First-principles data

| Formula | Symmetry | Functional | Shear modulus [GPa] | Young's modulus [GPa] | Poisson ratio | Density [g/cm³] | Hydrostatic bulk modulus [GPa] | Universal anisotropy index | experimental value |
|---|---|---|---|---|---|---|---|---|---|
| Sr2Zn15Al2 | R-3m, No. 166 | DFT-r2SCAN | 55.5 | 133 | 0.20 | 6.36 | 74.1 | 0.03 | - |
| Sr5Si3 | I4/mcm | DFT-r2SCAN | 23.8 | 57.9 | 0.22 | 3.35 | 33.8 | 0.27 | - |
| YRhPt4 | Cmmm, No. 65 | DFT-r2SCAN | 85.4 | 225 | 0.32 | 15.2 | 206 | 0.19 | - |
| gold | R-3m, No. 166 | DFT-r2SCAN | 22.3 | 63.8 | 0.43 | 18.6 | 153 | 0.41 | Au (Fm-3m): shear modulus 27 GPa, Poisson's ratio 0.42, density 19.32 g/cm³ (cast), bulk modulus 173.2 GPa (298 K, isothermal); Au (fcc, Fm-3m): Young's modulus 82.7 GPa |
| HoGa3 | Pm-3m | DFT-r2SCAN | 41.2 | 105 | 0.27 | 8.29 | 75.9 | 0.00 | HoGa3 (δ, β-PuAl3 type, P63/mmc): density 8.26 g/cm³ (X-ray diffraction) |
| LaMg2PtIn | I4mm, No. 107 | DFT-r2SCAN | 23.8 | 63.6 | 0.33 | 6.90 | 64.0 | 1.1 | - |
| Y3RhPt2ZnIn2 | Amm2, No. 38 | DFT-r2SCAN | 34.0 | 92.2 | 0.36 | 9.36 | 108 | 0.75 | - |
| CuS2O7 | P-1, No. 2 | DFT-r2SCAN | 18.6 | 48.1 | 0.29 | 2.91 | 34.7 | 2.1 | - |